{"formula": "monoclinic Zn2CdMgTe4", "sg": "Pm", "xc": "HSE06", "calculated min. direct gap [eV]": 2.001}
{"formula": "In2GaAlS6", "sg": "P-6m2", "case": "at 2 GPa", "xc": "PBEsol", "calculated min. direct gap [eV]": 0.282}
{"formula": "Bi2Se2Te", "case": "sheet", "xc": "r2SCAN", "calculated min. direct gap [eV]": 1.603}
{"formula": "trigonal GaIn3Te2Se2", "sg": "P3m1", "case": "under biaxial strain of +1.5% in the (0001) plane", "xc": "r2SCAN+rVV10", "calculated min. direct gap [eV]": 0.279}
{"formula": "orthorhombic Si2GeSn", "sg": "Pmm2", "case": "under biaxial strain of +3% in the (001) plane", "xc": "PBE0", "remark": "doubtful: the step to a band edge, which was taken from another method's bands, may not hold here", "calculated min. direct gap [eV]": 1.491}
{"formula": "Ba2InSbO6", "sg": "R-3", "xc": "PBE", "calculated min. direct gap [eV]": 0.898}
{"formula": "wurtzite GaN", "sg": "P63mc", "case": "+2% uniaxial deformation along [1-100]", "expt.": "unstrained GaN (wurtzite, P63mc): band gap 3.4 eV (optical)", "xc": "HSE06@PBE", "calculated min. direct gap [eV]": 2.793}
{"formula": "Cs2Tl2Br3Cl3", "sg": "Fmm2", "xc": "r2SCAN", "calculated min. direct gap [eV]": 1.513}
{"formula": "tetragonal ZrS2", "sg": "P42/nmc", "xc": "r2SCAN", "calculated min. direct gap [eV]": 1.274}
{"formula": "Sr3HfTi2O9", "sg": "P4/mmm", "case": "at 16 GPa", "xc": "r2SCAN", "calculated min. direct gap [eV]": 2.474}
{"formula": "ZrSiO4", "sg": "P-421m", "xc": "PBEsol", "calculated min. direct gap [eV]": 2.664}
{"formula": "Ga3AlO6", "sg": "R3", "expt.": "Al0.5Ga1.5O3 (alloy, monoclinic beta, C2/m): band gap 5.15 eV (film, XPS energy loss onset)", "xc": "RPBE", "calculated min. direct gap [eV]": 3.632}
{"formula": "beta-Ge3N4", "sg": "P63/m", "case": "under biaxial strain of -1% in the (0001) plane", "xc": "PBE0@PBE", "calculated min. direct gap [eV]": 4.101}
{"formula": "orthorhombic Ti2LaKO6", "sg": "Amm2", "xc": "PBE", "calculated min. direct gap [eV]": 2.465}
{"formula": "trigonal AlInN2", "sg": "P3m1", "expt.": "Al0.5In0.5N (alloy, wurtzite, P63mc): optical gap 2.56 eV (film, sputtered on sapphire, degenerate n-type 10^20-10^21 cm-3, Burstein-Moss shifted)", "xc": "PBE0", "calculated min. direct gap [eV]": 2.615}
{"formula": "monoclinic AlGa5P6", "sg": "Cm", "case": "-2% uniaxial deformation along [010]", "xc": "PBEsol", "calculated min. direct gap [eV]": 1.605}
{"formula": "orthorhombic Te2MoO9", "sg": "Cmmm", "xc": "PBE", "calculated min. direct gap [eV]": 1.333}
{"formula": "BeSnAs2", "sg": "R3m", "xc": "revTPSS", "calculated min. direct gap [eV]": 0.297}
{"formula": "monoclinic Sb4SeS5", "sg": "P21/m", "xc": "PBE", "calculated min. direct gap [eV]": 1.162}
{"formula": "WS2", "case": "two-dimensional crystal", "xc": "HSE06@PBE", "calculated min. direct gap [eV]": 2.343}
{"formula": "trigonal AlB2P2Sb", "sg": "P3m1", "case": "constrained to the AlB2P2As lattice", "xc": "PBE", "remark": "doubtful: the gap is so narrow that the bands may be crossed or inverted", "calculated min. direct gap [eV]": 0.756}
{"formula": "monoclinic InSc2YN4", "sg": "P2/m", "xc": "GW (G₀W₀@PBE)", "calculated min. direct gap [eV]": 1.503}
{"formula": "monoclinic Zn7HgSeTe7", "sg": "Pm", "case": "-2% uniaxial deformation along [001]", "xc": "r2SCAN", "calculated min. direct gap [eV]": 1.064}
{"formula": "Lu2GaAlO6", "sg": "Cm", "xc": "r2SCAN", "calculated min. direct gap [eV]": 3.877}
{"formula": "wurtzite GaAs", "sg": "P63mc", "expt.": "GaAs (zincblende, F-43m): band gap 1.42 eV (297 K, earlier measurement quoted from literature)", "xc": "PBEsol", "calculated min. direct gap [eV]": 0.436}
{"formula": "Cu2InAlO4", "sg": "P-3m1", "case": "+0.8% biaxial strain in the (0001) plane", "xc": "r2SCAN", "calculated min. direct gap [eV]": 1.795}
{"formula": "trigonal Ti3SrBa2O9", "sg": "P-3m1", "xc": "PBE", "calculated min. direct gap [eV]": 1.946}
{"formula": "La2Se2HI", "sg": "Pmm2", "case": "+2% biaxial strain in the (100) plane", "xc": "GW (G₀W₀@PBE)", "calculated min. direct gap [eV]": 1.159}
{"formula": "GaInSe2", "case": "two-dimensional crystal, +0.8% uniaxial strain along the shortest lattice vector", "xc": "HSE03", "calculated min. direct gap [eV]": 2.060}
{"formula": "HfZrTiSiO8", "sg": "I-4m2", "case": "+1% biaxial strain in the (110) plane", "xc": "HSE03", "calculated min. direct gap [eV]": 5.010}
{"formula": "GaAlAsSb", "sg": "R3m", "xc": "HSE06@PBE", "calculated min. direct gap [eV]": 1.027}
{"formula": "In2AlN3", "sg": "I-4m2", "xc": "HSE06", "calculated min. direct gap [eV]": 1.429}